| Compound | Space group | Method | Remark | Volume per atom [Å³ per atom] | measured |
|---|---|---|---|---|---|
| RaWF₆ | R-3m | DFT-PBEsol | doubtful: it relaxed to a cell whose proportions differ from the given one's by over 8% | 15.6 | - |
| Hf4TiSSe9 | Cm | r²SCAN+rVV10 | - | 24.4 | - |
| MnV₅B₈ | C2 | DFT-HSE06 | doubtful | 8.4 | - |
| MgIn2 | Cm | DFT-r2SCAN | - | 24.3 | - |
| KAgF₃ | I4/mcm | DFT-PBEsol | - | 16.1 | KAgF3 (Cmmm): volume 16.10 Å³/atom (diffraction) |
| Mo4CP | I422 | DFT-r2SCAN | - | 13.0 | - |
| hexagonal diamond Si | - | DFT-HSE06 | - | 20.1 | Si (Fd-3m): volume 20.02 Å³/atom (diffraction) |
| FrLiPo | P4/nmm | DFT-HSE06 | - | 39.2 | - |
| B20 MnSi | - | PET-OMat-S (machine-learned potential) | - | 11.6 | volume 11.84 Å³/atom (diffraction) |
| ZnSnAsSb | I212121 | SevenNet-0 (machine-learned potential) | - | 29.2 | - |
| RuPd₃SiGe₃ | Pm | DFT-PBEsol | - | 15.1 | - |
| ordered ZrS₁.₅Se₀.₅ | C2/m | PET-OMat-S+D3(BJ) (machine-learned potential) | - | 23.0 | - |
| PtAgGa₂ | Pmc2₁ | DFT-PBEsol | - | 16.4 | - |
| Ca₃Mg₂Ga₄ | C2/m | MACE-MPA-0 (machine-learned potential) | - | 24.6 | - |
| ordered LaPSe₀.₅S₀.₅ | Pnma | PET-OMAD-S+D3(BJ) (machine-learned potential) | - | 22.6 | - |
| CsAuTe | Pmma | DFT-PBEsol | - | 38.4 | volume 39.55 Å³/atom (diffraction) |
| HfNbMnCo | F-43m | DFT-PBEsol | - | 14.5 | - |
| SrBiAsS₆ | P312 | r²SCAN+D3(BJ) | - | 25.4 | - |
| cubic perovskite AgNbO₃ | - | DFT-HSE06 | - | 12.3 | AgNbO3 (Pbcm): volume 12.15 Å³/atom (292 K, diffraction) |
| PbCd₃Se₂S₂ | Cm | N12 | - | 27.8 | - |
| ordered InTe₀.₂₅Se₀.₅S₀.₂₅ | P2/m | PET-MAD-S 1.6+D3(BJ) (machine-learned potential) | - | 30.1 | - |
| ordered Ba₀.₇₅Sr₀.₂₅ | P-6m2 | PET-OMAD-S (machine-learned potential) | - | 56.7 | - |
| MnSnSe₄ | P2/m | rVV10 | - | 24.6 | - |
| Co3NiMn4 | Im-3m | MEAM (force field) | - | 11.4 | - |